Co6GeSi (P4/mmm, No. 123) by PET-OMat-S (machine-learned potential) -> second-order elastic constant C44 106.5 GPa
Mn2NiAuAs2 (R3m, No. 160) by PET-OMat-S (machine-learned potential) -> second-order elastic constant C44 20.11 GPa
cubic titanium trialuminide by DFT (r2SCAN) -> second-order elastic constant C44 87.87 GPa, polycrystalline Poisson's ratio ν (Hill average) 0.223, v_L (polycrystal) 8.012 km/s, v_t (polycrystal) 4.784 km/s, elastic Debye temperature θ_D 632.8 K; vs experiment: TiAl3 (I4/mmm): Poisson's ratio = 0.16 (single crystal), Debye temperature = 681 K (single crystal, 295 K, from elastic constants, ultrasonic velocities)
YGaO3 (R3c) by MACE-MPA-0 (machine-learned potential) -> second-order elastic constant C44 58.06 GPa
fcc copper by DFT (r2SCAN) -> second-order elastic constant C44 91.55 GPa, polycrystalline Poisson's ratio ν (Hill average) 0.342, v_L (polycrystal) 5.098 km/s, v_t (polycrystal) 2.498 km/s, elastic Debye temperature θ_D 370.7 K; vs experiment: C44 = 75 GPa (single crystal, 300 K), Poisson's ratio = 0.36 (>99.95% purity), longitudinal speed of sound = 4760 m/s (298 K, annealed), transverse speed of sound = 2.325 km/s (polycrystal, 295 K), Debye temperature = 340 K (approximate value)
LaAlGa2O6 (R3, No. 146) by MACE-MPA-0 (machine-learned potential) -> second-order elastic constant C44 50.49 GPa, polycrystalline Poisson's ratio ν (Hill average) 0.329, v_L (polycrystal) 6.495 km/s, v_t (polycrystal) 3.280 km/s, elastic Debye temperature θ_D 489.7 K
zinc tin trioxide (R32, No. 155) by rigid-ion Morse (force field) -> second-order elastic constant C44 74.65 GPa, polycrystalline Poisson's ratio ν (Hill average) 0.296, v_L (polycrystal) 6.144 km/s, v_t (polycrystal) 3.308 km/s, elastic Debye temperature θ_D 492.3 K
Ge11Sn (P3m1, No. 156) by MACE-MPA-0 (machine-learned potential) -> second-order elastic constant C44 32.16 GPa, polycrystalline Poisson's ratio ν (Hill average) 0.276, empirically estimated Vickers hardness 5.511 GPa, v_L (polycrystal) 4.751 km/s, v_t (polycrystal) 2.642 km/s, elastic Debye temperature θ_D 302.5 K
PtCo3Si4 (R3, No. 146) by GFN1-xTB (tight binding) -> second-order elastic constant C44 57.01 GPa, polycrystalline Poisson's ratio ν (Hill average) 0.346, v_L (polycrystal) 5.152 km/s, v_t (polycrystal) 2.498 km/s, elastic Debye temperature θ_D 359.4 K
MnFe2Ni (P3m1, No. 156) by MEAM (force field) -> second-order elastic constant C44 43.74 GPa, polycrystalline Poisson's ratio ν (Hill average) 0.355, v_L (polycrystal) 5.470 km/s, v_t (polycrystal) 2.591 km/s, elastic Debye temperature θ_D 381.9 K
Y3Al2InN6 (P31m) by PET-OMat-S (machine-learned potential) -> second-order elastic constant C44 48.06 GPa, polycrystalline Poisson's ratio ν (Hill average) 0.336, v_L (polycrystal) 6.219 km/s, v_t (polycrystal) 3.093 km/s, elastic Debye temperature θ_D 416.7 K
BaAl4Si3 (P4/mmm, No. 123) by SevenNet-l3i5 (machine-learned potential) -> second-order elastic constant C44 9.39 GPa, polycrystalline Poisson's ratio ν (Hill average) 0.400, v_L (polycrystal) 3.845 km/s, v_t (polycrystal) 1.573 km/s, elastic Debye temperature θ_D 190.3 K
tin(IV) oxide (P3221, No. 154) by MACE-MPA-0 (machine-learned potential) -> second-order elastic constant C44 5.04 GPa, polycrystalline Poisson's ratio ν (Hill average) 0.176, v_L (polycrystal) 1.606 km/s, v_t (polycrystal) 1.007 km/s, elastic Debye temperature θ_D 123.0 K; vs experiment: SnO2 (P42/mnm): Debye temperature = 570 K; SnO2 (rutile, P42/mnm): Poisson's ratio = 0.294 (298 K, Hill average from single-crystal constants, ultrasonic pulse), longitudinal speed of sound = 7.02 km/s, transverse speed of sound = 3.84 km/s
Y2NiO4 (I4/mmm, No. 139) by MACE-MPA-0 (machine-learned potential) -> second-order elastic constant C44 23.28 GPa, polycrystalline Poisson's ratio ν (Hill average) 0.325, v_L (polycrystal) 6.146 km/s, v_t (polycrystal) 3.133 km/s, elastic Debye temperature θ_D 446.2 K
La2Ni8GaCu (P-6m2, No. 187) by MACE-MPA-0 (machine-learned potential) -> second-order elastic constant C44 55.75 GPa, polycrystalline Poisson's ratio ν (Hill average) 0.312, v_L (polycrystal) 4.906 km/s, v_t (polycrystal) 2.566 km/s, elastic Debye temperature θ_D 347.8 K
Fe7Ni (P-6m2, No. 187) by MACE-MPA-0 (machine-learned potential) -> second-order elastic constant C44 31.76 GPa, polycrystalline Poisson's ratio ν (Hill average) 0.165, v_L (polycrystal) 3.796 km/s, v_t (polycrystal) 2.404 km/s, elastic Debye temperature θ_D 353.2 K